Ti₂VC₃ (titanium vanadium carbide) in I4/mmm, no. 139 was studied in MACE-MPA-0 (machine-learned potential), where its bulk modulus B0 equals 297 GPa.

Within PET-OMat-S (machine-learned potential), HfNiSi₂ (hafnium nickel silicide) in Pmma, no. 51 is found to have a bulk modulus B0 of 135 GPa.

the Fe-Cu-Ni compound Fe₆CuNi in P4/mmm, no. 123 was studied in MACE-MPA-0 (machine-learned potential), where its bulk modulus B0 equals 171 GPa.

Within MACE-MPA-0 (machine-learned potential), VTaO₂Se₂ in Cmmm, no. 65 is found to have a bulk modulus B0 of 76 GPa.

MgTe3 in P-421m was studied in GGA-PBE, where its bulk modulus B0 equals 16 GPa.

B₂Al₂Sb₃As in R3m, no. 160 was studied in PET-OMAD-S (machine-learned potential), where its bulk modulus B0 equals 68 GPa.

MgCu2-type CaAl₂ was studied in GGA-PBE, where its bulk modulus B0 equals 57 GPa. In experiments on CaAl2 (Fd-3m), the bulk modulus is 47 GPa.

PbSi₅N₈ in Pm, no. 6 was studied in MACE-MPA-0 (machine-learned potential), where its bulk modulus B0 equals 147 GPa.

Within PET-OMat-S (machine-learned potential), Ga₃In₃N₄As₂ in Cm, no. 8 is found to have a bulk modulus B0 of 93 GPa.

Within r²SCAN, copper (Cu) in Fm3̄m, no. 225 is found to have a bulk modulus B0 of 162 GPa. When it is measured, the bulk modulus is 139 GPa (extrapolated to 0 K).

Ti in Fm-3m was studied in GGA-PBE, where its bulk modulus B0 equals 107 GPa. When Ti (P63/mmc) is measured, the bulk modulus is 108 GPa (polycrystal, 293 K).

Within PET-OMat-S (machine-learned potential), the Pt-Ni-In compound Pt₂NiIn in C2/m, no. 12 is found to have a bulk modulus B0 of 164 GPa.

Within GGA-PBE, SrCaSn₂O₆ (strontium calcium tin oxide) in P4/mmm, no. 123 is found to have a bulk modulus B0 of 146 GPa.

the Ti-W-Al compound Ti₃W₉Al₄ in C2, no. 5 was studied in MACE-MPA-0 (machine-learned potential), where its bulk modulus B0 equals 228 GPa.

Within SevenNet-0 (machine-learned potential), SnGeCO in R3m, no. 160 is found to have a bulk modulus B0 of 103 GPa.

B2 AlCo in Pm-3m was studied in r²SCAN, where its bulk modulus B0 equals 200 GPa. Measurements on it find a bulk modulus of 162 GPa.